Computed values

| crystal | space group | system | theory | cell volume per atom [Å3/atom] | measured |
|---|---|---|---|---|---|
| tetragonal Ge5Sn | I-4m2, tetragonal | - | GFN1-xTB (tight binding) | 25.5 | - |
| cubic TaV | Pm-3m, cubic | - | PBEsol | 15.4 | - |
| tetragonal HfMoC2 | P-4m2, tetragonal | - | AM05 | 13.8 | - |
| calcite-type GaBO3 | - | - | PET-MAD-S 1.6 (machine-learned potential) | 8.6 | volume 8.53 Å³/atom (100 K, diffraction) |
| cubic ordered Zn0.75Hg0.25Se | P-43m, cubic | - | revPBE+D3 | 23.7 | - |
| trigonal AlBNP | P3m1, trigonal | - | optB88-vdW | 11.8 | - |
| trigonal GaBP2 | P3m1, trigonal | - | r²SCAN | 16.0 | - |
| tetragonal Pt2Si | - | at 7.5 gigapascals | PBEsol | 14.8 | Pt2Si (I4/mmm) at ambient pressure: volume 15.49 Å³/atom (diffraction) |
| tetragonal SnPb2S2Se | I4/mmm, tetragonal | - | PBEsol | 25.8 | - |
| hexagonal LiPt5 | P6/mmm, hexagonal | - | PBEsol | 17.2 | - |
| Si2N2O | Cmc21 | - | LDA | 11.7 | volume 11.82 Å³/atom (diffraction) |
| rock-salt SrO | Fm-3m | +0.75% biaxial strain in the (001) plane | PBEsol | 17.0 | unstrained SrO (Fm-3m): volume 17.19 Å³/atom (298 K, diffraction) |
| trigonal GaB2P3 | P3m1, trigonal | - | PBE | 14.7 | - |
| rutile-type OsO2 | - | - | PBEsol | 10.6 | volume 10.75 Å³/atom (diffraction) |
| ZrTaGe2 | R-3m | - | PBE | 19.3 | - |
| famatinite (Cu3SbS4) | - | at 12 gigapascals | PBE | 17.6 | Cu3SbS4 (I-42m) at ambient pressure: volume 19.55 Å³/atom (diffraction) |
| Pd | - | under uniaxial strain of -1.2% in the [001] direction | r²SCAN | 14.9 | unstrained Pd (Fm-3m): volume 14.71 Å³/atom (diffraction) |
| beta-cristobalite SiO2 | I-42d, tetragonal | - | PET-OMat-S (machine-learned potential) | 15.6 | SiO2 (P3221): volume 12.55 Å³/atom (diffraction) |
| rutile-type RuO2 | - | at 6 gigapascals | r²SCAN | 10.2 | RuO2 (P42/mnm) at ambient pressure: volume 10.46 Å³/atom (diffraction) |
| cubic ordered Cs0.25Rb0.75I | Pm-3m, cubic | - | PET-OMAD-S (machine-learned potential) | 50.5 | - |
| tetragonal TaVN | P4/nmm, tetragonal | - | PBE | 11.7 | - |
| rhombohedral RbO3Cl | R3m, rhombohedral | - | r²SCAN | 17.1 | volume 17.51 Å³/atom (diffraction) |
| rhombohedral ordered Mg0.5Zn0.5O | R3m, rhombohedral | under uniaxial strain of +0.75% in the [11-20] direction | PBEsol | 11.8 | - |
| tetragonal NbIn | I4_1/amd, tetragonal | - | PET-MAD-S 1.6 (machine-learned potential) | 19.7 | - |
| hexagonal ordered Si0.5Ge0.5 | P-6m2, hexagonal | (0001) biaxial strain, ε = +1.2% | PBEsol | 21.7 | - |
| tetragonal Ti2CuAl | P4/mmm, tetragonal | - | PET-OMAD-S (machine-learned potential) | 14.7 | - |
| rock-salt SrS | - | (001) biaxial strain, ε = +3.6% | PET-MAD-S 1.6 (machine-learned potential) | 29.3 | unstrained SrS (Fm-3m): volume 27.27 Å³/atom (diffraction) |
| hcp Y | P63/mmc | - | PBEsol | 31.4 | volume 33.79 Å³/atom (diffraction) |
| C15 LaRh2 | Fd-3m, cubic | - | r²SCAN | 18.7 | volume 18.63 Å³/atom (diffraction) |
| galena (PbS) | Fm-3m, cubic | - | PBE | 27.0 | volume 25.98 Å³/atom (200 K, diffraction) |
| Ag | - | at 10 gigapascals | PBE+D3(BJ) | 15.7 | Ag (Fm-3m) at ambient pressure: volume 16.87 Å³/atom (diffraction) |
| hcp Zn | P6_3/mmc, hexagonal | (11-20) biaxial strain, ε = +1.5% | LDA | 14.1 | unstrained Zn (P63/mmc): volume 15.21 Å³/atom (diffraction) |